Calculations on Sn3Hf7O20 (space group Pc) with r2SCANh yield a theoretical smallest direct gap of 3.42 eV, a calculated density of 9.20 g cm⁻³ and an energy above the convex hull of competing phases of 30 meV/atom.
With DFT-r2SCAN, we obtain for FeCo2Ni (space group Fm-3m) an average volume per atom of 11.1 Å³/atom.
Calculations on Pd4Y3Si4 (space group Immm) (compare: mixture) with DFT-PBEsol yield a GGA-PBEsol bandgap Eg of 0.00 eV.
With DFT-PBE, we obtain for ZnNi3Lu2Si4 (space group Ibam) an average volume per atom of 15.0 Å³/atom.
Calculations on TiS3 (space group P21/m) (species: CuS Tl2S5, start: crystal) with r2SCAN+rVV10 yield an energy given off on taking up solid CuS of 0 eV per formula unit of CuS, a first-step CuS uptake by mass of 0.0 %, an energy given off on taking up solid Tl2S5 of 0.17 eV per formula unit of Tl₂S₅ and a first-step Tl2S5 uptake by mass of 263.4 %.
With DFT-r2SCAN, we obtain for PtCeSi (space group P63/mmc) a magnetic moment of 0.00 μB per atom.
Calculations on V3TeCl7 (space group P3m1) with r2SCAN+U+rVV10 yield a magnetic moment of 0.00 μB per atom.
Calculations on AgLi3Te4F20 (space group I-4) with DD-r2SCANH with spin-orbit coupling yield a DD-r²SCANH Eg(min. direct) − Eg(fundamental) of 0.00 eV.
When MnSiO3 (P21/c) is measured, the volume is 11.39 Å³/atom (diffraction). Calculations on MnSiO3 clinopyroxene with r2SCAN+U yield an average volume per atom of 11.5 Å³/atom.
Calculations on Fe2PbNaO6 (space group Pc) with DFT-r2SCAN yield a magnetic moment of 0.70 μB per atom.
With DFT-r2SCAN, we obtain for InSb (space group P4/mmm) a magnetic moment of 0.00 μB per atom.
With DFT-r2SCAN, we obtain for SrSO4 (space group P6222) a theoretical Eg of 6.29 eV.
Calculations on Ga2FeSe4 (space group P-42c) with r2SCAN+rVV10 yield an average volume per atom of 23.9 Å³/atom.
Calculations on Lu7Ni3 (space group P63mc) with DFT-PBE yield a maximum on-site magnetic moment of 0.06 μB, a spontaneous magnetization of 0.04 T, a magnitude of the spin polarisation P at the Fermi energy of 28 % and a FM stabilisation energy against the most favourable competing order of 1.2 meV per magnetic atom.
With r2SCAN+rVV10, we obtain for P8Cl (space group C2/m) a B0 of 28 GPa.
Calculations on FeB4 (space group Pnnm) with DFT-r2SCAN yield a maximum on-site magnetic moment of 0.13 μB, a spontaneous magnetization of 0.06 T, a magnitude of the spin polarisation P at the Fermi energy of 58 % and a FM stabilisation energy against the most favourable competing order of 2 meV per magnetic atom.
With DFT-PBE, we obtain for SiP2O7 (space group P63/mmc) a magnetic moment of 0.00 μB per atom.
Calculations on FeBa2H6 (space group Fm-3m) with DFT-PBE yield a magnetic moment of 0.00 μB per atom.
With r2SCAN+rVV10, we obtain for Na2TeI6 (space group R-3) a theoretical ΔE (lowest direct gap − fundamental gap, free-standing 1L) of 0.02 eV, a monolayer ionization potential of 6.87 eV, a work function difference ΔΦ between the two faces of a free-standing layer of 0.00 eV, a theoretical band gap shift of the free-standing single layer relative to the bulk of 0.37 eV and a 2D magnetization M2D of a freestanding layer of 0 μB per nm².
Calculations on Cs2AgAuCl6 (space group I4/mmm) with DFT-HSE06 yield a theoretical Eg of 1.03 eV.
With DFT-r2SCAN, we obtain for Tl3Gd (space group Pm-3m) a maximum on-site magnetic moment of 7.23 μB, a spontaneous magnetization of 0.00 T, a magnitude of the spin polarisation P at the Fermi energy of 0.0 % and a FM stabilisation energy against the most favourable competing order of -9 meV per magnetic atom.
Calculations on ZnNiO2 (space group P4/mmm) with r2SCAN+U yield a maximum on-site magnetic moment of 1.67 μB, a spontaneous magnetization of 0.00 T and a FM stabilisation energy against the most favourable competing order of -112 meV per magnetic atom.
With DFT-r2SCAN, we obtain for SnTl2TeBr2 (space group P3m1) an average volume per atom of 35.9 Å³/atom.
Calculations on BiAgNa2O4 (space group P2/c) with DFT-r2SCAN yield a ΔHf of -1.20 eV per atom.
With r2SCAN+D4, we obtain for BiBO3 (space group R-3c) a magnetic moment of 0.00 μB per atom.
With DFT-HSE06, we obtain for Na3P11 (space group Pbcn) a theoretical Eg of 2.65 eV.
Experimentally, CrF2 (P21/c) has a volume of 12.96 Å³/atom (diffraction). With DFT-r2SCAN, we obtain for CrF2 (space group P21/c) an average volume per atom of 13.0 Å³/atom.
When BiAu2 (Fd-3m) is measured, the volume is 20.87 Å³/atom (diffraction). With DFT-r2SCAN, we obtain for C15 BiAu2 an average volume per atom of 21.5 Å³/atom.
With DFT-r2SCAN, we obtain for SnCoY (space group Pnma) (treated as non-magnetic) a ΔHf of -0.42 eV per atom.
With DFT-r2SCAN, we obtain for Ga6FeScCa (space group F-43m) a maximum on-site magnetic moment of 2.34 μB, a spontaneous magnetization of 0.16 T, a magnitude of the spin polarisation P at the Fermi energy of 18 % and a FM stabilisation energy against the most favourable competing order of 96 meV per magnetic atom.
Calculations on RuFeO4 (space group I41md) with r2SCAN+U yield a calculated density of 5.81 g cm⁻³ and an energy above the convex hull of competing phases of -19 meV/atom.
With r2SCAN+U, we obtain for MoAgTl2F6 (space group Fm-3m) an average volume per atom of 17.4 Å³/atom.